According to DFT-r2SCAN, NaCl-type GdS has a K_0 of 94 GPa. Measurements on GdS (Fm-3m) find a bulk modulus of 120 GPa.
At the r²SCAN+rVV10 level, C16H28N10O10Zn (P-1) shows a per-atom electron population of the occupied Zn(3d) states of 10, a mean energy of the filled zinc 3d states measured from the valence band edge of -3.92 eV, a per-atom electron population of the occupied C(2p) states of 2.6, a mean energy of the filled carbon 2p states measured from the valence band edge of -5.40 eV, a per-atom electron population of the occupied O(2p) states of 4.9 and a mean energy of the filled oxygen 2p states measured from the valence band edge of -3.83 eV.